HSE06 run on Nb4TiCN4 (R3m), in the Nb4CrCN4 lattice finished: calculated bandgap = 0.00 eV
MACE-MPA-0 (machine-learned potential) run on Zr5VN6 (C2/m) finished: ΔHf = -1.60 eV/atom
PBEsol run on β-NiZn (Pm-3m) finished: ρ = 8.995 g cm⁻³, mean nearest-neighbor separation = 2.459 angstrom, a = 2.840 angstrom, average nearest-neighbor distance at the 8-coordinate Ni site = 2.459 angstrom; vs measured: a = 2.91 Å (CsCl type)
PBE run on CsW2N6 (Fd-3m), at 7.5 GPa finished: N(E) within ~0.4 eV of EF = 0.947 states/eV per atom
PBEsol run on NiCu9 (P-6m2), uniaxial strain ε = -1% along [11-20] (remark: doubtful) finished: elastic strain energy = 0.902 meV per atom
GFN1-xTB (tight binding) run on Mo2SSe3, two-dimensional (2D) nanosheet, isotropic in-plane strain of +1.5% finished: wavenumber of the lowest-lying optical phonon at the Brillouin zone centre (negative if imaginary) = 89.48 cm^-1
r2SCAN+D3(BJ) run on AgBiSCl2 (Cmcm) finished: ρ = 5.888 g cm⁻³, mean nearest-neighbor separation = 2.641 angstrom, a = 3.987 angstrom, length of lattice vector b = 13.62 angstrom, c lattice constant = 8.722 angstrom, average nearest-neighbor distance at the 2-coordinate Ag site = 2.443 angstrom; vs measured: a = 3.971, b = 13.712, c = 8.824 Å (orthorhombic Cmcm, X-ray diffraction, on the paper's own axes)
MACE-MPA-0 (machine-learned potential) run on Ni2InSb (Pmma) finished: atomic volume = 17.6 Å^3/atom